compound, space group, case, functional, remark, result, experiment
Ge4P2BrCl, -, sheet, DFT-r2SCAN, doubtful, ionization energy 5.53 eV, -
trigonal SnGe2Se2Te, #156, "ε_[11-20] = +0.75%, uniaxial", CHGNet 0.3.0 (machine-learned potential), doubtful: it relaxed to a cell whose proportions differ from the given one's by over 8%, "energy relative to the unstrained cell -16.26 meV/atom; uniaxial stress, positive in tension 0.029 GPa", -
monoclinic Rb2GeSe3, #12, +3% (001) biaxial strain, DFT (LDA), doubtful, hole mass (harmonic mean over directions) 1.913 m_e, -
Mg3GeO4, Cm, -, SevenNet-0 (machine-learned potential), doubtful: it includes the strain energy of another functional's geometry, formation energy -2.16 eV/atom, -
NiAgAl2, R3m, -3% biaxial strain in the (0001) plane, PW91, doubtful, energy relative to the unstrained cell 18.98 meV/atom, -
monoclinic nickel diphosphide, #15, +0.8% (100) biaxial strain, DFT (LDA), "doubtful: the k-points may have missed a band edge, or a crossing of bands", hole mass (harmonic mean over directions) 0.251 m_e, -
trigonal Cd3Be3S4Se2, #156, -, PET-OMAD-S (machine-learned potential), -, shear modulus (Hill average) 24.80 GPa; Young's modulus (Hill average) 65.97 GPa; elastic constant C11 88.90 GPa; elastic constant C12 43.99 GPa; elastic constant C13 45.00 GPa; elastic constant C33 153.8 GPa, -
BaSrHfTiO6, F-43m, -, LAK, -, mean electron effective mass 0.76 m_e, -
cubic hafnium diselenide (HfSe2), #205, -, HSE03, -, calculated band gap 0.42 eV, "HfSe2 (CdI2 type, P-3m1): band gap = 1.13 eV (indirect, optical absorption)"
vacancy-ordered double perovskite Cs2SnCl6, Fm-3m, -1% biaxial strain in the (001) plane, PET-OMAD-S+D3(BJ) (machine-learned potential), -, "energy relative to the unstrained cell 0.451 meV/atom; mean in-plane stress, positive in tension -0.269 GPa", -
orthorhombic W3Mo5N8, #25, ordered Pmm2 structure with 56% unlike-atom pairs, AM05, doubtful: it includes the strain energy of another functional's geometry, formation energy -0.64 eV/atom, -
rhombohedral ReSTe, #160, -, PBE+D3(BJ), -, volume 19.8 Å³/atom, ReSTe (F-43m): volume = 21.19 Å³/atom (diffraction)